Simulation summary

1. NaCl-type sodium hydride: r²SCAN+D3(BJ) atomic volume 13.3 Å3/atom; vs observed: volume 14.53 Å³/atom (diffraction)
2. silver antimony disulfide (P2/c): HSE06 atomic volume 22.4 Å3/atom; vs observed: AgSbS2 (C2/c): volume 23.17 Å³/atom (diffraction)
3. Sc6Ag5Sn (Immm): PBEsol atomic volume 19.8 Å3/atom
4. Al4Ir2NiPt (P4mm): r²SCAN+rVV10 atomic volume 13.2 Å3/atom
5. CaIn2Ir (Cmcm): PET-MAD-S 1.6 (machine-learned potential) atomic volume 22.4 Å3/atom
6. Mo3Nb4Ru (Pmmm): PET-OMAD-S (machine-learned potential) atomic volume 16.1 Å3/atom
7. cubic perovskite BaMoO3 (Pm-3m): LAK atomic volume 13.7 Å3/atom
8. Al5Ni (P-3m1): MACE-MPA-0 (machine-learned potential) atomic volume 15.2 Å3/atom
9. Cu4Pt3 (R3m): PBEsol atomic volume 13.2 Å3/atom
10. BaCaO6Ru2 (Pmn2_1): SevenNet-0 (machine-learned potential) atomic volume 12.7 Å3/atom
11. GeO6PbTe (P312): r2SCAN atomic volume 13.7 Å3/atom
12. SrRhZn (Pnma): PET-OMat-S (machine-learned potential) atomic volume 21.7 Å3/atom
13. AgBaPdZn2 (F222): HSE06 atomic volume 22.8 Å3/atom
14. neptunyl difluoride (R-3m): r²SCAN+rVV10 atomic volume 14.9 Å3/atom
15. Pb2SeSn2Te3 (C2/m): PBEsol atomic volume 30.9 Å3/atom
16. K5LiSb2 (R-3m): HSE03 atomic volume 38.3 Å3/atom
17. BiIn2LiSe2 (I-4m2): optB88-vdW atomic volume 31.1 Å3/atom
18. Pb3SSeTe (C2/m): SevenNet-0 (machine-learned potential) atomic volume 30.8 Å3/atom
19. Ag4La (Cmcm): PET-OMat-S (machine-learned potential) atomic volume 23.3 Å3/atom
20. AuBr2ClK3Rb (Pm): r2SCAN atomic volume 36.4 Å3/atom
21. Hf3Mn3GaSb2 (P-62m): PET-OMat-S (machine-learned potential) atomic volume 19.1 Å3/atom
22. Cd5MgTe6 (Cm): r2SCAN atomic volume 35.0 Å3/atom
23. CaRh4Sn2Y (P-6m2): PBEsol atomic volume 19.2 Å3/atom
24. V3Cr5 (Im-3m): PBEsol atomic volume 11.8 Å3/atom